1. Co4IrTi (#216): PET-OMat-S (machine-learned potential) formation energy per atom -0.24 eV per atom
2. ordered Zr0.5Ti0.5FeIrGa (#82): MS-B86bl (remark: doubtful: it includes the strain energy of another functional's geometry) formation energy per atom -0.51 eV per atom
3. WMo2O8 (P-3m1): LAK (remark: doubtful: it includes the strain energy of another functional's geometry) formation energy per atom -2.19 eV per atom
4. CoScBC (#6), Pm order with 100% unlike pairs: r2SCAN meta-GGA formation energy per atom -0.39 eV per atom
5. Sr2Cr2O5 (Pmmm), spins ferromagnetic: DFT (PBEsol) formation energy per atom -2.37 eV per atom
6. Pb6Se5 (C2/m): MACE-MPA-0 (machine-learned potential) formation energy per atom -0.43 eV per atom
7. rhombohedral BaTiO3 (R3m): RPA@r2SCAN formation energy per atom -3.37 eV per atom [observed: BaTiO3 (P4mm): formation enthalpy = -1660 kJ/mol (298 K, Barin's thermochemical tables)]
8. In3Ga4Sb4As3 (R3m): r2SCAN meta-GGA formation energy per atom -0.25 eV per atom
9. Co2NiIr2Al5 (P-1): r2SCAN+rVV10 (remark: doubtful: it includes the strain energy of another functional's geometry) formation energy per atom -0.74 eV per atom
10. ordered Ge0.75Sn0.25C (#6): PET-OMat-S (machine-learned potential) formation energy per atom 0.87 eV per atom
11. Pb3HgS3Se (#47): PET-MAD-S 1.6 (machine-learned potential) formation energy per atom -0.52 eV per atom
12. Ga5PtLa (#123): r2SCAN meta-GGA formation energy per atom -0.61 eV per atom
13. ZrMoCN (R3m): LAK (remark: doubtful: it includes the strain energy of another functional's geometry) formation energy per atom -0.76 eV per atom
14. scheelite-type WBaO4, started as C2/c: r2SCAN meta-GGA (remark: doubtful: a label or description may not fit the structure that was computed) formation energy per atom -2.88 eV per atom [observed: formation enthalpy = -407.7 kcal/mol (298 K)]
15. NbZnLaBaO6 (#1): BEEF-vdW (remark: doubtful: it includes the strain energy of another functional's geometry) formation energy per atom -2.79 eV per atom
16. Sc3Ir2Ag3 (P-62m): r2SCAN+SOC formation energy per atom -0.57 eV per atom